Crystal, Symmetry, System, Method, Remark, Result, experimental value
rhombohedral HfSiC₂, "R3m, #160", "neutral missing carbon atom (next to 3 Hf and 1 Si), 28-atom cell", PBE0@PBE, doubtful, calculated maximum gap around the Fermi energy 1.264 eV, -
monoclinic Fe₂Co₂Ni, "C2/m, #12", "(001)-oriented surface, 5.5 Å film", PET-OMat-S (machine-learned potential), -, surface formation energy 2.64 J m⁻², -
orthorhombic ordered Zr₀.₅Ti₀.₅Si, "Pmn2₁, #31", "(010)-oriented surface, 13.5 Å film", PET-MAD-S 1.6 (machine-learned potential), -, surface formation energy 2.64 J m⁻², -
RhCo, P-6m2, "Fe substituting for Co, 1 in 18", r2SCAN, doubtful: it includes the strain energy of another functional's geometry, substitution energy -0.12 eV, -
trigonal WMo₃Se₂Te₆, "P3m1, #156", "antimony incorporated on the tungsten sublattice, 1 in 4", LDA, doubtful: it includes the strain energy of another functional's geometry, substitution energy 3.13 eV, -
rhombohedral MgGeO₃ (magnesium metagermanate), "R32, #155", -, PBE, -, static dielectric constant ε0 12.2, "MgGeO3 (Pbca): static permittivity 6.8 (polycrystal, microwave dielectric measurement)"
RuRh2CoAl4, P4mm, "(110) surface, 10.4 Å film", PBEsol, -, average nearest-neighbour interatomic distance 2.494 Å; distance between the top and bottom atomic planes of the slab 8.479 Å; minimum interatomic distance 2.367 Å, -
AlSb, F-43m, "(110) surface, 6.6 Å film", HSE06@PBE, -, conduction band minimum below the vacuum level 4.61 eV, "electron affinity 3.65 eV (single crystal, (110) face, photoelectric threshold minus gap)"
D023 hafnium trialuminide, -, "tantalum incorporated on the hafnium sublattice, 25% Ta", PBEsol, -, unit cell dimension a 3.948 Å; c 16.97 Å; average nearest-neighbor distance at the 12-coordinate dopant site 2.849 Å; ΔV/V (per-atom volumes) -1.880 %, -
cubic SiS₂ (silicon disulfide), "Pa3̄, #205", "(001)-oriented surface, 11.4 Å film", PW91, "doubtful: the cells may differ in a second way, such as a distortion that only some of them made, so their differences needn't come from the stated change", ionization potential (IP) 5.51 eV, -
B2 MgAu, -, -, SevenNet-l3i5 (machine-learned potential), -, K0 85 GPa, -
ScVSi2, Pmc21, -, PBEsol, -, volume per atom 14.9 Å3/atom, -
cubic ZrTi₃Pd₄Sn₄, "P4̄3m, #215", -, PBEsol, -, hole eff. mass (directional harmonic avg.) 0.844 m₀; arithmetic mean of the Voigt and Reuss shear moduli 54.85 GPa; VRH-averaged elastic modulus E 144.6 GPa; highest Γ-point phonon frequency of the simulation cell 236.1 cm-1; mixing energy relative to TiPdSn and ZrPdSn in the F4̄3m structure 9.967 meV/atom; Poisson's ratio (Hill) 0.318, -
orthorhombic InCr₃O₄Cl₄, "Fmm2, #42", -, rev-vdW-DF2, doubtful, conduction-band effective mass 1.48 m₀, -
spinel Fe2MnO4, Fd-3m, -, PBE, not the ground state; doubtful, magnetic moment 1.70 μB per atom, "saturation moment per atom 0.657 μB (spinel, 0 K)"
trigonal ordered In₀.₂₅Ga₀.₇₅P, "P3m1, #156", "(112̄0)-oriented surface, 5.9 Å film", PBE, -, conduction band minimum below the vacuum level 4.45 eV, -